Calculated properties

| formula | symmetry | measured | method | result |
|---|---|---|---|---|
| pseudowollastonite-type strontium metasilicate | - | volume = 14.87 Å³/atom (293 K, diffraction) | r²SCANh | mean atomic volume 14.8 Å³ per atom |
| Cs2W3O9(TeO3) | P6_3 | volume = 16.03 Å³/atom (296 K, diffraction) | LDA | mean atomic volume 15.2 Å³ per atom |
| rock-salt chromium(III) nitride | - | bulk modulus = 257 GPa (powder, 300 K, synchrotron X-ray diffraction in a large-volume press) | revPBE | bulk modulus B 236 GPa |
| elpasolite caesium silver bismuth bromide | - | bulk modulus = 27.3 GPa | B3LYP | bulk modulus B 18 GPa |